compound	space group	case	method	remark	result	observed
monoclinic Al<sub>5</sub>GaPN<sub>2</sub>Sb<sub>3</sub>	#8	-	DFT-LDA	-	mean density of states in a window of roughly ±0.4 eV centred on E<sub>F</sub> 0.117 states/eV per atom	-
hexagonal Ta<sub>2</sub>WNbSe<sub>8</sub>	#187	-	HSE06+D3(BJ)	-	mean density of states in a window of roughly ±0.4 eV centred on E<sub>F</sub> 0.406 states/eV per atom	-
beta-molybdenum monoboride	-	+0.8% uniaxial deformation along [010]	r²SCAN	-	maximum distance from B to its first-shell neighbors 1.845 Å; mean strain normal to the load axis -0.224 %	-
orthorhombic dinickel germanide	-	-	r²SCAN	-	mean density of states in a window of roughly ±0.4 eV centred on E<sub>F</sub> 0.436 states/eV per atom	-
orthorhombic Ag<sub>3</sub>SF<sub>2</sub>	#71	-	SevenNet-l3i5 (machine-learned potential)	without LO-TO splitting	highest-frequency Γ mode without LO–TO splitting 252 1/cm	-
trigonal ordered In<sub>0.25</sub>Ga<sub>0.375</sub>Al<sub>0.375</sub>As	#156	-	PET-OMat-S (machine-learned potential)	-	lowest zone-centre optic mode frequency (negative when imaginary) 26.03 1/cm	-
hexagonal SrO (strontia)	#194	(11-20) in-plane biaxial strain of +2%, no out-of-plane cell relaxation	GGA-PBEsol	-	hole effective mass m<sub>h</sub>* harmonically averaged over directions 0.759 mₑ; median optical transition energy 7.888 eV; strain energy per atom 8.571 meV per atom; direction-averaged in-plane stress σ<sub>ip</sub> (positive for tension) 4.171 GPa	-
In2Al6AsPSb6	Cm	-4.5% biaxial strain in the (001) plane, other dimensions held	GGA-PBEsol	doubtful: two programs disagree under PBEsol	strain energy per atom 52.37 meV per atom	-
monoclinic La<sub>4</sub>InSbSe<sub>2</sub>	#10	-	r²SCAN	-	Θ<sub>D</sub> (elastic) 226.6 K	-
trigonal Zr<sub>2</sub>TiS<sub>4</sub>Se<sub>2</sub>	#156	-	AK13	-	electron band mass 0.70 mₑ	-
monoclinic Mg<sub>2</sub>Cd<sub>4</sub>Se<sub>2</sub>S<sub>3</sub>Te	#8	-	r²SCAN	-	volume 27 Å³/atom	-
tetragonal Zr<sub>4</sub>MoGa<sub>3</sub>	#140	P = 8 GPa	HSE	-	calculated bandgap energy 0.0 eV	-
rhombohedral NiBr<sub>3</sub>	#167	-	r²SCAN	-	volume 23 Å³/atom	-
orthorhombic BaCoO<sub>2</sub>	#67	under biaxial strain of -1.5% in the (010) plane	rigid-ion Morse (force field)	-	volume 15 Å³/atom	unstrained BaCoO2 (P3121): volume 16.62 Å³/atom (diffraction)
tetragonal ordered ZrTa<sub>1.5</sub>Nb<sub>0.5</sub>N	#99	under biaxial strain of +1.6% in the (001) plane	r²SCAN	-	lattice strain Δd/d<sub>0</sub> of the (001) planes -1.378 %	-
Co4NiCu	P-6	-	DFT-LDA	-	volume 10 Å³/atom	-
CsLuCl2Br2	R3m	at 1 GPa	r2SCAN+rVV10	-	hole effective mass m<sub>h</sub>* harmonically averaged over directions 2.236 mₑ	-
Ta3WS6	R3	+1.6% uniaxial strain along [11-20]	HSE	-	calculated bandgap energy 0.0 eV	-
tetragonal Co<sub>2</sub>Ni<sub>3</sub>	#139	using the Rh<sub>2</sub>Ni<sub>3</sub> cell parameters	revTPSS	-	net magnetic moment μ 1.1 μB/atom	-
orthorhombic Li<sub>8</sub>SnPbO<sub>8</sub>	#38	-	HSE	-	calculated bandgap energy 3.6 eV	-
orthorhombic AlAsO<sub>4</sub> (aluminium arsenate)	#20	-	HSE	-	calculated smallest direct gap 6.197 eV; hole effective mass m<sub>h</sub>* harmonically averaged over directions 2.549 mₑ	-
cubic Ni<sub>2</sub>GeS<sub>4</sub>	#227	(001) in-plane biaxial strain of +3%, no out-of-plane cell relaxation	vdW-DF3-opt1	-	mean density of states in a window of roughly ±0.4 eV centred on E<sub>F</sub> 0.716 states/eV per atom; strain energy per atom 16.59 meV per atom; direction-averaged in-plane stress σ<sub>ip</sub> (positive for tension) 5.108 GPa	-
trigonal NbPt<sub>3</sub>S<sub>8</sub>	#164	under biaxial strain of +2.4% in the (0001) plane	r2SCAN+D3(BJ)	-	mean density of states in a window of roughly ±0.4 eV centred on E<sub>F</sub> 0.215 states/eV per atom; strain energy per atom 13.98 meV per atom; direction-averaged in-plane stress σ<sub>ip</sub> (positive for tension) 4.880 GPa	-
trigonal HfTi<sub>2</sub>Te<sub>6</sub>	#162	under biaxial strain of +1.2% in the (0001) plane	r2SCAN+D3(BJ)	doubtful: the average over energy may be far from the value at the Fermi level itself, and can even change the other way	mean density of states in a window of roughly ±0.2 eV centred on E<sub>F</sub> 0.404 states/eV per atom	-